{"formula": "rhombohedral MgIn4Sb4S", "sg": "R3m", "xc": "DFT-PBEsol", "volume [Å³ per atom]": 32}
{"formula": "beta-TeO2", "sg": "Pbca", "case": "-3% biaxial strain in the (001) plane", "xc": "MACE-MPA-0+D3(BJ) (machine-learned potential)", "volume [Å³ per atom]": 15, "experiment": "unstrained TeO2 (Pbca): volume = 15.36 Å³/atom (diffraction)"}
{"formula": "orthorhombic thiophosphoryl trifluoride", "sg": "Pmn2_1", "case": "at p = 8 GPa", "xc": "HSE06+D3", "volume [Å³ per atom]": 14}
{"formula": "Fe4PtPd", "sg": "F-43m", "case": "+1% uniaxial strain along [001]", "xc": "DFT (LDA)", "volume [Å³ per atom]": 12}
{"formula": "monoclinic MgNbVO6", "sg": "Cm", "xc": "DFT-HSE06", "volume [Å³ per atom]": 12}
{"formula": "orthorhombic silver gallium diselenide", "sg": "Fdd2", "xc": "DFT-r2SCAN", "volume [Å³ per atom]": 25, "experiment": "AgGaSe2 (I-42d): volume = 24.26 Å³/atom (diffraction)"}
{"formula": "trigonal Ti6In2O", "sg": "P-3m1", "case": "relaxed from P-3m1", "xc": "DFT-r2SCAN", "volume [Å³ per atom]": 16}
{"formula": "rhombohedral As2S2Se", "sg": "R-3m", "xc": "DFT (LDA)", "volume [Å³ per atom]": 20}